compound  space group  functional  result  measured
ferropseudobrookite (FeTi2O5)  -  r2SCAN+U  bulk elastic modulus 185 GPa  -
Ti8ON7  Fm-3m, No. 225  r²SCAN  free-carrier plasma frequency 4.52 eV; r.m.s. Fermi speed 4.41 ×10⁵ m/s; λ × ρ0 11.4 ×10⁻¹⁶ Ω m²  -
SrRuO3  Cmcm  r²SCAN  linear pressure coefficient of Eg -0.5 meV/GPa; theoretical dE_g/d ln V 0.08 eV; theoretical direct band gap deformation potential ∂Eg,dir/∂ln V 0.00 eV; logarithmic volume derivative of the magnetic moment 0.57; K 165 GPa  SrRuO3 (orthorhombic perovskite, Pnma): bulk modulus = 192 GPa (powder, 300 K, high-pressure XRD equation of state)
ScMg  Pmmn  r²SCAN  Sc-3d N(EF) per eV per Sc atom 1.35  -
BaScO(AsO4)  C2/c, No. 15  r²SCAN  valence-band separation Ev1 − Ev2 0.07 eV  -
BiSiTe3  R-3  r2SCAN+rVV10  Bader partial charge averaged over Bi sites 0.80 e; Bader partial charge averaged over Si sites 0.71 e; Bader partial charge averaged over Te sites -0.50 e  -
L12 HfAl3  -  r²SCAN  DOS(EF) 0.41 per eV per atom  -
La2Cu5Ge3  Ibam  r²SCAN  Bader partial charge averaged over La sites 1.56 e; Bader partial charge averaged over Cu sites -0.27 e; Bader partial charge averaged over Ge sites -0.58 e  -
TlGeTaS5  P-1, No. 2  r²SCAN  tantalum electric field gradient (Vzz) 6.34 ×10²¹ V/m²; (Vxx − Vyy)/Vzz at the Ta site 0.09; magnitude of CQ(Ta) 486 MHz; highest ν_NQR(Ta) 104 MHz  -
CaSO4  I4_1/a, No. 88  r2SCAN with spin–orbit coupling  r²SCAN bandgap including SOC 6.84 eV  -
K2Pt(NO2)4Br2  P2_1/c, No. 14  r²SCAN  theoretical lowest direct bandgap including spin-orbit interaction 2.31 eV  -
Rb2LiPbBr5  Cmc21  r2SCAN+rVV10  mean atoms-in-molecules (AIM) basin volume for Rb 28.1 Å3; mean atoms-in-molecules (AIM) basin volume for Li 4.0 Å3; mean atoms-in-molecules (AIM) basin volume for Pb 25.6 Å3; mean atoms-in-molecules (AIM) basin volume for Br 42.6 Å3  -
Rb2CuAsO4  P2_1/m, No. 11  r2SCAN shifted to the HSE06 gap  direct absorption edge (α = 1 μm⁻¹) 4.61 eV; theoretical absorption onset relative to the band gap 1.10 eV; direct absorption edge (α = 10 μm⁻¹) 4.80 eV; absorption coefficient at 589 nm from direct transitions 0.00 per μm; limiting efficiency of a 0.5-micrometre-thick solar cell based on the direct absorption spectrum 0.0 %  -
Sr2MgSn2  C2/m, No. 12  r²SCAN  formation energy from the elements -0.68 eV atom⁻¹  -
RbPdRu2O8  C2/m, No. 12  r²SCAN  average volume per atom 15.9 A^3/atom  -
Y6CrGe2S14  P1, No. 1  r²SCAN  linear pressure coefficient of Eg -3.8 meV/GPa; theoretical dE_g/d ln V 0.23 eV; logarithmic volume derivative of the magnetic moment 0.05; K 61.7 GPa  -
ScMgPt2  Cmmm, No. 65  r²SCAN  Sc-3d N(EF) per eV per Sc atom 0.56; Pt-5d N(EF) per eV per Pt atom 0.16  -
Y2Cu4AgGa3  P-4m2, No. 115  r²SCAN  CIE L* 84; a* value 2; color parameter b* 29; CIELAB chroma C* 29  -
Hg(ClO4)2·6H2O  P-3m1  r2SCAN+rVV10  nearest-neighbour H–O distance 0.97 Å; nearest-neighbour Cl–O distance 1.45 Å; nearest-neighbour Hg–O distance 2.35 Å  -
TiTa2Mo  P4/mmm, No. 123  r²SCAN  ε1 at 633 nm -2.5; imaginary part of the dielectric function at 633 nm 20  -
Hf2FePtBi2  I-42d, No. 122  r²SCAN  nearest-neighbour Fe–Bi distance 2.66 Å; nearest-neighbour Hf–Fe distance 2.72 Å; nearest-neighbour Hf–Pt distance 2.76 Å  -
Mg2Pd4Au3  C2/m, No. 12  r²SCAN  DOS(EF) 0.27 per eV per atom  -
Cs2PtO2  I4/mmm, No. 139  r2SCAN+rVV10  magnetic moment per atom 0.00 μB per atom  -
Pd21Sn2P6  Fm-3m, No. 225  r²SCAN  nearest-neighbour Pd–P distance 2.34 Å; smallest palladium–palladium separation d_min 2.65 Å; nearest-neighbour Pd–Sn distance 2.76 Å  -
CaMn2P2  P-3m1  r²SCAN  linear pressure coefficient of Eg -32.5 meV/GPa; theoretical dE_g/d ln V 2.10 eV; theoretical direct band gap deformation potential ∂Eg,dir/∂ln V 2.10 eV; logarithmic volume derivative of the magnetic moment 0.43; K 64.5 GPa  -
MnPtCu2  I4/mmm, No. 139  r²SCAN  total DOS at the Fermi energy calculated with SOC 0.35 per eV per atom; SOC-corrected cohesive energy 4.34 eV atom⁻¹  -
AlRhNpO6  P4_2nm, No. 102  r²SCAN  energy above hull (E_hull) 34 meV per atom; cohesive energy per atom 5.87 eV atom⁻¹; mass per unit volume 7.70 g/cm3; heat of formation with spin-orbit effects included -2.527 eV atom⁻¹  -
Ba3Ti3O8  P-1  r2SCAN+U  shear elastic modulus 82.6 GPa; E-modulus 206 GPa; Poisson's ratio ν 0.25; mass per unit volume 5.72 g/cm3; K 132 GPa; universal anisotropy index A^U 0.11  -
NiPt5  P4/mmm, No. 123  r²SCAN  magnetic moment per atom 0.47 μB per atom  -
Ca5ZnIn4  P4/mmm, No. 123  r²SCAN  CIE L* 81; a* value 4; color parameter b* 0.00; CIELAB chroma C* 4  -
AuHfN  Pmmn, No. 59  r²SCAN  elastic modulus c44 27.1 GPa; elastic modulus c55 28.8 GPa; elastic modulus c66 161 GPa  -
Ca3PtAl3Ge2  P-62m, No. 189  r²SCAN  calcium electric field gradient (Vzz) -0.56 ×10²¹ V/m²; (Vxx − Vyy)/Vzz at the Ca site 0.79; magnitude of CQ(Ca) 0.551 MHz; highest ν_NQR(Ca) 0.110 MHz; aluminum electric field gradient (Vzz) -2.06 ×10²¹ V/m²; (Vxx − Vyy)/Vzz at the Al site 0.51  -